Crystal & Space group & System & Method & Remark & Result & experiment \\
\hline
NiPtO3(11-20) & R-3 & 10.3 Å film & PBEsol+DMFT & not the ground state & largest long-lived d-shell local moment in the paramagnetic state 1.843 μ_B; max. instantaneous d moment 1.897 μ_B & - \\
ScGeBiTe4 & R3m & - & rev-vdW-DF2 & - & calculated energy gap 0.64 eV & - \\
Pt2CuAl & P4/mmm & As_{Al}, 1 in 8 & r2SCAN & - & DOS within ~0.4 eV of E_F 0.241 states/eV per atom & - \\
A15 Zr3Au & Pm-3n & neutral Au_{Zr}, 32-atom cell & PBEsol & - & DOS within ~0.4 eV of E_F 0.961 states/eV per atom & - \\
Mn3AlTe6 & P1 & Sb_{Te} (next to 5 Mn), 1 in 18 & PBEsol & - & DOS within ~0.4 eV of E_F 0.572 states/eV per atom; spin polarisation of the electronic states near the Fermi level -12.45 %; total spin magnetic moment of the cell 28.31 μ_B; largest local spin magnetic moment μ_spin 3.475 μ_B & - \\
KCdBiCl6(11-20) & P312 & 13.8 Å film & HSE12s & - & calculated energy gap 4.61 eV & - \\
AuAgS4 & P2/c & - & r2SCAN & doubtful: two programs disagree under PBEsol & optical transition energy (median) 2.259 eV & - \\
SnHg3S4(100) & I-42m & 15.0 Å film & r2SCAN & - & calculated energy gap 0.57 eV & - \\
molybdenum mononitride & P63/mmc & Lu_{Mo} (site 1 of 2), 25% Lu & PBEsol & doubtful: the average over energy may be far from the value at the Fermi level itself, and can even change the other way & DOS within ~0.4 eV of E_F 0.335 states/eV per atom & - \\
BaOsCoO6 & P312 & neutral H interstitial, 27-atom cell & HSE06 & - & calculated largest eigenvalue gap in the neighborhood of the Fermi level 1.293 eV; calculated E_LUMO − E_HOMO 1.293 eV; total spin magnetic moment of the cell 4 μ_B; largest local spin magnetic moment μ_spin 0.975 μ_B & - \\
Sc4BiSe3 & Pmmm & - & PBEsol & - & DOS within ~0.4 eV of E_F 0.567 states/eV per atom & - \\
Ta2Rh2GaAl & Amm2 & - & r2SCAN & - & DOS within ~0.4 eV of E_F 0.477 states/eV per atom & - \\
Hf2Zr2TaNb3Sn4 & C2 & - & r2SCAN & doubtful: the cell and its end members may not have kept one structure & ΔE_mix vs. I4mm HfZrNb2Sn2 and I4mm HfZrTa2Sn2 0.103 meV per atom & - \\
La4PtAu3Ge8 & Cm & - & PET-MAD-S 1.6 (machine-learned potential) & - & formation energy per atom -0.76 eV atom⁻¹ & - \\
MnNi3 & I4/mmm & - & r2SCAN & not the ground state & DOS within ~0.4 eV of E_F 0.877 states/eV per atom; largest local spin magnetic moment μ_spin 3.600 μ_B & MnNi3 (Pm-3m): ordered moment = 3.5 μB (for Mn, neutron diffraction) \\
CsRbBr2F2(100) & I4mm & 4.2 Å film & HSEsol+SOC & - & CBM depth below vacuum 2.01 eV & - \\
TiTaNbMo6 & Fmm2 & Zr_{Nb}, 1 in 4 & N12 & doubtful: it includes the strain energy of another functional's geometry & substitution energy E_sub 0.59 eV & - \\
TiTaNbIr(110) & F-43m & 6.7 Å film & MS-B86bl & - & DOS within ~0.2 eV of E_F 1.135 states/eV per atom & - \\
BaSn2Te3(110) & Pmc21 & 4.1 Å film & r2SCAN+SOC & doubtful: it includes the strain energy of another functional's geometry & E_surf 0.23 J/m2 & - \\
C6NH6Br3 & P21/m & neutral H vacancy (site 3 of 5), 32-atom cell, from the pure elements & r2SCAN+D3(BJ) & - & formation energy 2.70 eV & - \\
Y3ZnN & Cmcm & (100) surface, 5.3 Å film & SevenNet-0 (machine-learned potential) & - & E_surf 0.86 J/m2 & - \\
W2Mo3S2Se8 & Cm & sheet, 2 layers & r2SCAN+D3(BJ) & - & energy of cleavage 0.47 J/m2 & - \\
YSc3Ni4(10-10) & R-3m & 5.1 Å film & PBEsol & - & E_vac − E_F 3.25 eV & - \\
L12 VRh3 & - & - & N12 & - & DOS within ~0.4 eV of E_F 0.829 states/eV per atom & - \\
Lu12AsPS8 & Amm2 & - & r2SCAN & - & DOS within ~0.4 eV of E_F 0.473 states/eV per atom & - \\
TaSnS3Se & P3m1 & neutral Se vacancy, 24-atom cell & r2SCAN+D3(BJ) & - & DOS within ~0.4 eV of E_F 0.225 states/eV per atom & - \\
NiAgCu4Al2 & R3m & neutral Al-on-Cu antisite (next to 3 Ag, 6 Al, 2 Cu and 3 Ni), 32-atom cell & r2SCAN & - & mean outward relaxation of the nearest neighbours around the defect 0.003 Å; greatest distance moved by any host atom 0.065 Å & - \\
NiSeO3 & Pnma & - & BEEF-vdW & not the ground state & largest local spin magnetic moment μ_spin 1.601 μ_B & ordered moment = 2.11 μB (perovskite, for Ni, 2.3 K, neutron powder diffraction) \\
AcBr2I(100) & Cmcm & 9.6 Å film & PBEsol & - & IP 5.86 eV & - \\
Rh3Ga2Al2 & R-3m & (0001) surface, 20.2 Å film & HSE06 & - & E_vac − E_F 4.69 eV & - \\
CuBiSF2 & Cmcm & - & HSE06 & - & formation energy per atom -1.42 eV atom⁻¹ & - \\
Hf3Pt2Ag3 & P-62m & - & PBEsol & - & volume 18.4 A^3/atom & - \\